Computed values

crystal, space group, case, theory, remark, result, experiment
rhombohedral HgSnCl6, R-3, -, DFT-HSE06, -, formation energy from the elements -0.8 eV per atom, -
rhombohedral SrLaPSe, R3m, +0.8% (0001) biaxial strain, DFT-r2SCAN, -, average volume per atom 30 Å³ per atom, -
Cd3PbTe4, Pmm2, -, DFT-HSE06, without LO-TO splitting, maximum zone-center phonon frequency (no LO-TO splitting) 144 cm-1, -
monoclinic Mg6S5, C2/m, -, DFT-r2SCAN, -, average volume per atom 19 Å³ per atom, -
rhombohedral NbMo3S8, R3m, -, rMS-RPBEl, doubtful: it includes the strain energy of another functional's geometry, alloy formation enthalpy from the R3m parent compounds MoS2 and NbS2 9.731 meV atom⁻¹, -
orthorhombic SrPbHf2O6, Imm2, +1% uniaxial deformation along [001], MACE-MPA-0 (machine-learned potential), -, average volume per atom 14 Å³ per atom, -
orthorhombic NbWMoSi6, Fmm2, -, PET-MAD-S 1.6 (machine-learned potential), -, average volume per atom 14 Å³ per atom, -
L12 Ni3Ge, -, +0.8% uniaxial deformation along [111], r2SCAN-L, -, calculated band gap 0.0 eV, -
tetragonal Ag4Al, I4/m, -, DFT (LDA), -, formation energy from the elements -0.1 eV per atom, -
orthorhombic BaYCuSe3, Cmcm, "-3% (001) biaxial strain, out-of-plane dimension fixed", DFT-PBEsol, without LO-TO splitting, maximum zone-center phonon frequency (no LO-TO splitting) 217 cm-1, -
orthorhombic Al2NP, Pmn21, -, DFT (LDA), -, formation energy from the elements -0.9 eV per atom, -
cubic ordered NaCd0.5Zn0.5F3, Fm-3m, -, GW (G0W0 from PBE), -, calculated band gap 6.0 eV, -
alpha-GeTe, R3m, -1% uniaxial deformation along [1-100], DFT-r2SCAN, -, min. optical phonon freq. at Γ (imag. as negative) 105.9 cm-1, -
rhombohedral CuInTe2, R3m, -, r2SCAN+D3(BJ), -, formation energy from the elements -0.3 eV per atom, "CuInTe2 (I-42d): formation enthalpy = -107.1 kJ/mol, or -0.2775 eV/atom"
hexagonal BaLaCu4, P6/mmm, at the lattice parameters of BaLaZn4, DFT-PBEsol, without LO-TO splitting, maximum zone-center phonon frequency (no LO-TO splitting) 124 cm-1, -
zincblende CdS, -, -, DFT-r2SCAN, -, average volume per atom 25 Å³ per atom, volume = 24.81 Å³/atom (diffraction)
trigonal HfZrTiS6, P3m1, -, PBEsol+DMFT, -, calculated band gap 0.6 eV, -
rhombohedral Ca2Rh3Co, R-3m, -, PET-OMat-S (machine-learned potential), -, bulk modulus B0 107 GPa, -
KMgPCl6, P312, +2.4% biaxial strain in the (10-10) plane, DFT-PBEsol, -, average volume per atom 28 Å³ per atom, -
monoclinic La4N2Te3, C2/c, -, DFT-PBEsol, -, calculated Eg (direct) 1.105 eV, -
zincblende ZnTe, -, shear strain of +4.5% between the [001] and [110] directions, DFT (LDA), -, E(ε) − E(0) 6.007 meV atom⁻¹; shear component of the stress tensor 1.571 GPa, -
tetragonal Li2CaOSe, P4/mmm, -, DFT (LDA), without LO-TO splitting, maximum zone-center phonon frequency (no LO-TO splitting) 432 cm-1, -
trigonal ZrGe2O6, P-31m, shear strain of +6.75% between the [11-20] and [0001] directions, HISS+SOC, -, calculated band gap 6.0 eV, -
tetragonal Cu3Sc3SiSe8, P-4, -3.6% (001) biaxial strain, DFT-PBEsol, -, average volume per atom 23 Å³ per atom, -
orthorhombic ordered CaMgAu2Al0.5Ga0.5, C222, -, DFT-PBEsol, -, density of electronic states g(E) within roughly 0.4 eV on either side of the Fermi level 0.452 states/eV per atom; highest Γ-point phonon frequency of the simulation cell 322.7 cm-1; alloy formation enthalpy from the I-4m2 parent compounds CaMgAu2Al and CaMgAu2Ga -0.585 meV atom⁻¹, -
NaSr2InBr6, R3, -, MACE-MPA-0 (machine-learned potential), -, elastic stiffness coefficient c44 7.77 GPa; ν (Hill average) 0.360; longitudinal wave velocity of the polycrystalline aggregate 2.718 km/s; aggregate shear-wave velocity VS 1.272 km/s; elastic-constant Debye temperature TD 126.9 K, -
LiCuSe, P-6m2, -, DFT-r2SCAN, -, average volume per atom 18 Å³ per atom, -
Sn3NO4F3, R3, at 10 GPa, PET-OMAD-S (machine-learned potential), -, min. optical phonon freq. at Γ (imag. as negative) 74.64 cm-1, -
CsN2, I4/mmm, -, r2SCAN+SOC, -, average volume per atom 26 Å³ per atom, -
tetragonal Ti2Ru3PtAl2, I-4m2, -, DFT-r2SCAN, -, density of electronic states g(E) within roughly 0.2 eV on either side of the Fermi level 0.060 states/eV per atom, -
triclinic AlSb3Nb4O16, P1, -, MACE-MPA-0 (machine-learned potential), -, min. optical phonon freq. at Γ (imag. as negative) 44.97 cm-1, -
IrPd2Al4, Cmmm, -, DFT-PBEsol, -, bulk modulus B0 163 GPa, -